DFT results

With rev-vdW-DF2, we obtain for K2Si4O9 in P63/m an average volume per atom of 12 Å3/atom. Experiment gives it a volume of 12.00 Å³/atom (diffraction).